Simulation summary

We ran DFT (r2SCAN) on Rb2LiAlF6 [P-3m1] and found that its atomic volume is 14.6 Å3/atom.
We ran DFT-PBEsol on SrGaAlTe4 [P4/nbm] and found that its C13 is 15.49 GPa, its C33 is 70.41 GPa, its C44 is 17.47 GPa, its ν_VRH is 0.248, its longitudinal acoustic velocity (polycrystalline average) is 3.100 km/s and its polycrystalline shear wave velocity is 1.795 km/s.
When LiAg2SbS4 [I-4] (+1% [110] uniaxial strain) is calculated with DFT (r2SCAN), the energy difference ΔE with respect to the unstrained lattice is 0.306 meV atom⁻¹ and the uniaxial tensile stress (negative in compression) is 0.424 GPa.
When Rh2CuSi [Fm-3m] is calculated with DFT (r2SCAN), the atomic volume is 12.4 Å3/atom.
We ran rigid-ion Morse (force field) on strontium orthogermanate (Sr2GeO4) [Ama2] ((010)-plane biaxial strain: -1%) and found that its atomic volume is 16.2 Å3/atom.
When Ti2MoGeSi5 [C2] is calculated with DFT-PBEsol, the atomic volume is 13.8 Å3/atom.
We ran HISS on Mg3Sc4Al [P4/mmm] and found that its electronic density of states near the Fermi level (within about 0.2 eV) is 0.533 states/eV per atom.
When Fe5Li [P4/mmm] is calculated with PBEsol+SOC, the magnetic moment is 2.06 Bohr magnetons per atom.
When Mo3SSe4Te [Cm] (-3.6% biaxial strain in the (100) plane, other dimensions held) is calculated with PET-OMat-S+D3(BJ) (machine-learned potential) (remark: without LO-TO splitting), the maximum zone-center phonon frequency (no LO-TO splitting) is 413 cm^-1.
We ran DFT (r2SCAN) on Ti3WRu2 [P4/mmm] and found that its electronic density of states near the Fermi level (within about 0.2 eV) is 0.565 states/eV per atom, its ħω_p (directional average) is 5.599 eV, its basal-plane Drude plasma energy ħω_p is 6.001 eV, its intraband plasma energy for polarisation parallel to the c axis is 4.692 eV, its orientation-averaged ρλ product is 9.609 10⁻¹⁶ Ω m² and its in-plane ρλ product is 8.242 10⁻¹⁶ Ω m².
We ran DFT-PBEsol on Sc2ZnAl3 [R-3m] and found that its electronic density of states near the Fermi level (within about 0.2 eV) is 0.736 states/eV per atom, its Hill shear modulus is 69.57 GPa, its VRH-averaged elastic modulus E is 166.8 GPa, its C11 is 187.3 GPa, its C12 is 45.22 GPa and its C13 is 44.06 GPa.
When cobalt digermanide (CoGe2) [Cmce] (+5.4% [001]/[100] shear strain) is calculated with hybrid DFT (HSE06), the electronic density of states near the Fermi level (within about 0.4 eV) is 0.268 states/eV per atom, the energy difference ΔE with respect to the unstrained lattice is 8.915 meV atom⁻¹ and the shear stress is 3.778 GPa.
We ran DD-PBE0+SOC on ordered Mg0.5Zn0.5Se [R3m] and found that its calculated energy band gap is 2.82 eV.
We ran DFT-PBEsol on MgLa2SnO6 [R-3] (+0.8% uniaxial strain along [0001]) and found that its atomic volume is 12.8 Å3/atom.
When B3NP2 [Imm2] (+3% [010] uniaxial strain) is calculated with DFT (r2SCAN), the energy difference ΔE with respect to the unstrained lattice is 12.58 meV atom⁻¹ and the uniaxial tensile stress (negative in compression) is 13.86 GPa.
We ran DFT (LDA) on BaRhIrAl2 [I-4m2] (on the lattice of BaRhIrSn2) and found that its electronic density of states near the Fermi level (within about 0.2 eV) is 0.412 states/eV per atom.
When chromium disilicide (CrSi2) [Fddd] is calculated with hybrid DFT (HSE06), the atomic volume is 11.4 Å3/atom. Measurements on CrSi2 (P6422) find a volume of 12.02 Å³/atom (diffraction).
When W2GaC [R3m] (+2.4% biaxial strain in the (0001) plane) is calculated with hybrid DFT (HSE06) (remark: without LO-TO splitting), the maximum zone-center phonon frequency (no LO-TO splitting) is 643 cm^-1.
When Y2Pt3PdSi2 [P3m1] is calculated with TM (remark: doubtful: it includes the strain energy of another functional's geometry), the formation energy per atom is -1.01 eV per atom.
We ran SCAN on Ti2CoAl8 [P4/mmm] and found that its formation energy per atom is -0.43 eV per atom.
When InZn2Sn [Fm-3m] is calculated with WC, the electronic density of states near the Fermi level (within about 0.2 eV) is 0.434 states/eV per atom.
When Pt4Al3Sn5 [P-43m] is calculated with DFT-PBEsol (remark: doubtful), the electronic density of states near the Fermi level (within about 0.4 eV) is 0.256 states/eV per atom and the enthalpy of mixing ΔH_mix from the Fm-3m end members PtSn2 and PtAl2 is -1.582 meV atom⁻¹.
When Mg6Se5S [P-62m] is calculated with PET-OMAD-S (machine-learned potential), the polycrystalline shear wave velocity is 2.940 km/s and the elastic Debye temperature θD is 359.9 K.
When Hf4AlSiC2 [P-6m2] is calculated with HISS+SOC, the electronic density of states near the Fermi level (within about 0.2 eV) is 0.304 states/eV per atom.
When La2YGa [P4/mmm] is calculated with DFT (LDA), the mean magnitude of the group velocity on the Fermi surface is 2.833 10⁵ m/s.
We ran DFT-PBEsol on Ca4MgTe5 [Immm] and found that its atomic volume is 30.1 Å3/atom.
We ran r2SCAN+SOC on Sc4Bi3Te [Cmmm] and found that its atomic volume is 26.6 Å3/atom.
When AgCuAl2 [P63mc] (on the lattice of IrCuAl2) is calculated with HSE12s, the electronic density of states near the Fermi level (within about 0.2 eV) is 0.206 states/eV per atom.
When anti-ThCr2Si2-type La2BiO2 (+2.25% [001]/[100] shear strain) is calculated with mBEEF, the electronic density of states near the Fermi level (within about 0.2 eV) is 0.153 states/eV per atom.
We ran hybrid DFT (HSE06) on La2CuSi [Fm-3m] and found that its electronic density of states near the Fermi level (within about 0.2 eV) is 0.611 states/eV per atom and its mean magnitude of the group velocity on the Fermi surface is 3.279 10⁵ m/s.
When Lu2PtPd [Fm-3m] is calculated with DFT (LDA), the formation energy per atom is -1.08 eV per atom.
We ran PET-OMAD-S (machine-learned potential) on TiTaCu2 [Pmmm] and found that its formation energy per atom is 0.01 eV per atom.